DFT results

Task: estimate the DFT-r2SCAN result for HfRuSi2Ti [#119] (lattice fixed to that of HfRuNiSi2).
Answer: softest optical mode frequency at q = 0 (negative if unstable) 131.9 cm-1

Q: What does PET-OMAD-S (machine-learned potential) give for CdSnAs2 [P-4m2]?
A: The shear modulus (VRH average) is 22.34 GPa, the E_VRH is 58.79 GPa, the C11 is 84.53 GPa, the C12 is 31.02 GPa, the C13 is 43.63 GPa and the C33 is 73.69 GPa.
Experiment gives CdSnAs2 (I-42d) a Young's modulus of 75.3 GPa.

Task: estimate the DFT-PBEsol result for Y3Ru2Au [P4/mmm].
Answer: softest optical mode frequency at q = 0 (negative if unstable) 58.13 cm-1

Task: estimate the optB86b-vdW result for Ag2Mg2P4Sr3 [#164] (+1% biaxial strain parallel to (10-10)).
Answer: theoretical E_gap 0.26 eV

Task: estimate the DFT-r2SCAN result for AlCaIn [#139].
Answer: calculated density 3.995 g/cm^3, avg. NN distance r_NN 3.002 Å, lattice parameter along the a axis 4.380 Å, cell parameter along the c axis 15.76 Å and average nearest-neighbor distance at the 8-coordinate Al site 3.010 Å

Q: What does HISS give for CaAuZn2Sn [I4mm]?
A: The density of states within about 0.2 eV of the Fermi energy is 0.340 states/eV per atom.

Task: estimate the GFN1-xTB (tight binding) result for CoNi3Si8 [#221] (uniaxial strain ∥ [110]: -1.5%).
Answer: average volume per atom 14.5 Å^3/atom

Task: estimate the r2SCAN-L result for CdNiPbRu [#216].
Answer: formation energy 0.32 eV atom⁻¹

Q: What does SevenNet-0+D3(BJ) (machine-learned potential) give for HgAlAsSe [R3m]?
A: The bulk elastic modulus is 58 GPa.

Q: What does DFT-r2SCAN give for CsKSe [P42/mmc] (on the lattice of CsKS) (remark: without LO-TO splitting)?
A: The highest phonon wavenumber at q = 0 (without LO–TO splitting) is 140 cm-1.

Task: estimate the DFT-PBEsol result for AsOYZn [#129].
Answer: average volume per atom 16.7 Å^3/atom

Task: estimate the DFT (LDA) result for AuCuMg6Zn4 [#44].
Answer: density of states within about 0.4 eV of the Fermi energy 0.235 states/eV per atom

Task: estimate the HSE06+D3 result for GaLaO2S [#99].
Answer: theoretical E_gap 2.63 eV

Q: What does DFT-PBEsol give for GaSiSr [#187]?
A: The average volume per atom is 23.2 Å^3/atom.

Task: estimate the DFT-PBEsol result for Al4AsN2P [#82] (remark: without LO-TO splitting).
Answer: highest phonon wavenumber at q = 0 (without LO–TO splitting) 616 cm-1

Task: estimate the DFT-HSE06 result for Na5LiCl3Br3 [P1].
Answer: maximum zone-centre vibrational frequency of the computational cell 304.8 cm-1 and energy of mixing ΔE_mix (reference states: Li2ClBr and Na2ClBr, both in space group P-4m2) 3.522 meV/atom

Task: estimate the DFT-HSE06 result for F5MoNa2 [#123] (remark: not the ground state).
Answer: calculated density 2.827 g/cm^3, avg. NN distance r_NN 2.234 Å, lattice parameter along the a axis 5.888 Å, cell parameter along the c axis 4.015 Å and average nearest-neighbor distance at the 10-coordinate Na site 2.903 Å

Q: What does DFT (LDA) give for Mo5Nb2Ta [#139]?
A: The density of states within about 0.2 eV of the Fermi energy is 0.518 states/eV per atom.

Task: estimate the DFT-r2SCAN result for CaCdYZn [#99] (lattice fixed to that of CaMgYZn).
Answer: density of states within about 0.2 eV of the Fermi energy 0.657 states/eV per atom, average v_F 4.153 10⁵ m/s, direction-averaged Drude plasma frequency 4.036 eV, intraband plasma energy for polarisation parallel to the basal plane 4.125 eV, intraband plasma energy for polarisation parallel to the c axis 3.852 eV and direction-averaged ρλ 17.00 10⁻¹⁶ Ω m²

Q: What does MACE-MPA-0 (machine-learned potential) give for Co2MoTa [#47]?
A: The average volume per atom is 13.6 Å^3/atom.

Q: What does HISS give for AgAuInNi [#119]?
A: The theoretical E_gap is 0.00 eV.

Task: estimate the WC result for sodium bismuth sulfide (NaBiS2) [#6] (remark: doubtful: the gap is so narrow that the bands may be crossed or inverted).
Answer: theoretical direct band gap 0.139 eV
In experiments on NaBiS2 (alloy, Fm-3m), the band gap is 1.4 eV (nanostructure, optical absorption).

Q: What does DFT (LDA) give for Al2Ni [#225] (remark: doubtful)?
A: The density of states within about 0.4 eV of the Fermi energy is 0.374 states/eV per atom.

Q: What does revTPSS give for MgScIrCu [F-43m] (remark: doubtful: it includes the strain energy of another functional's geometry)?
A: The formation energy is -0.42 eV atom⁻¹.